Calculated properties

Within LDA, orthorhombic TaVSi2 (Pmmm, orthorhombic) is found to have an atomic volume of 13.9 Å^3/atom.
cubic TlTi3C (Pm-3m, cubic) was studied in LDA, where its electronic density of states near the Fermi level (within about 0.2 eV) equals 0.825 states/eV per atom.
monoclinic ordered MoSe1.75Te0.25 (Pm, monoclinic) ((001) biaxial strain, ε = +3%) was studied in GW (G0W0 from PBE), where its calculated direct gap E_g,dir equals 1.309 eV.
Within PBEsol, an isolated sheet of TiSTe (isotropic in-plane strain of +1%) is found to have an energy difference ΔE with respect to the unstrained lattice of 1.601 meV atom⁻¹ and a mean in-plane stress (σ_xx + σ_yy)/2 (negative in compression) of 0.688 N/m.
hexagonal WReS4 (P-6m2, hexagonal) was studied in LDA (remark: doubtful: it includes the strain energy of another functional's geometry), where its formation energy per atom equals -0.74 eV/atom.
Within rSCAN, tetragonal BiNaTe2 (P4/mmm, tetragonal) is found to have an electronic density of states near the Fermi level (within about 0.2 eV) of 0.163 states/eV per atom.
Within GLLB-SC, orthorhombic Hg2PbSeTe2 (Imm2, orthorhombic) (remark: doubtful) is found to have a hole effective mass (harmonic mean over directions) of 0.505 m₀.
Within SevenNet-0 (machine-learned potential), BaSi2 (P6/mmm) (at 0.5 GPa) (remark: without LO-TO splitting) is found to have a maximum zone-center phonon frequency (no LO-TO splitting) of 254 cm⁻¹. As measured, BaSi2 (orthorhombic, Pnma) has a highest zone-centre phonon of 486 cm⁻¹ (film, Raman microscopy).
monoclinic ordered W0.25Mo0.75N (C2/m, monoclinic) was studied in r2SCAN, where its electronic density of states near the Fermi level (within about 0.2 eV) equals 0.417 states/eV per atom.
Within PBEsol, tetragonal In2AsBi (P-4m2, tetragonal) is found to have an electronic density of states near the Fermi level (within about 0.2 eV) of 0.418 states/eV per atom and an average v_F of 9.757 10⁵ m/s.
Zn3InGaO6 (R3m) (+3.6% uniaxial strain along [1-100], other dimensions held) was studied in RPBE, where its calculated band gap equals 1.25 eV. In the lab, Zn3InGaO6 (amorphous) shows an optical gap of 2.95 eV (298 K, nominal target composition, film Zn content differs, Tauc plot).
KScSn2O6 (Pmm2) (+1.5% biaxial strain in the (010) plane, other dimensions held) was studied in PET-OMat-S (machine-learned potential), where its energy difference ΔE with respect to the unstrained lattice equals 4.383 meV atom⁻¹ and its ⟨σ_∥⟩ (tension positive) equals 3.197 GPa.
Within SevenNet-0 (machine-learned potential), tetragonal TiSrO3 is found to have an atomic volume of 12.3 Å^3/atom. Experimentally, it has a volume of 11.84 Å³/atom (diffraction).
rhombohedral Pb2ZnCuO6 (R3, rhombohedral) was studied in MACE-MPA-0 (machine-learned potential), where its atomic volume equals 12.5 Å^3/atom.
Within PBE0@PBE, MgZn5S6 (P3m1) is found to have a calculated direct gap E_g,dir of 4.232 eV.
Within r2SCAN, cubic TiZrCaBaO6 (F-43m, cubic) (remark: doubtful) is found to have a hole effective mass (harmonic mean over directions) of 1.254 m₀.